Simulation summary

compound; symmetry; case; functional; remark; theoretical energy gap [eV]; lab value
ZnGa2GeN4; Pmm2; -; HSE12; -; 2.18; ZnGa2GeN4 (alloy, P63mc): band gap 3.02 eV
Gd3Sc3TeO12; R3; -; HISS; -; 6.19; -
Mg4O3S; I-42m; P = 12 GPa; hybrid DFT (HSE06); -; 5.35; -
CdSiBr6; R-3; -; r2SCAN+rVV10; -; 1.61; -
ScZrV2P2; I4mm; -; DFT (r2SCAN); -; 0.00; -
KAuBr2; R-3m; -; hybrid DFT (HSE06); -; 4.43; -
GaAl3P3Sb; Pmm2; -; WC; -; 0.73; -
MgIn2Se4; I-4; -; DD-r2SCANH; -; 2.78; -
BiSb3S4O4; Amm2; -; hybrid DFT (HSE06); doubtful; 0.40; -
Au4SbPBi2; I-4; -; hybrid DFT (HSE06); -; 0.00; -
MgSc2SeS2Te; P1; -; SOGGA11-X; -; 4.23; -
Na2InAlSe2S2; C2; -; DFT-PBEsol; -; 2.23; -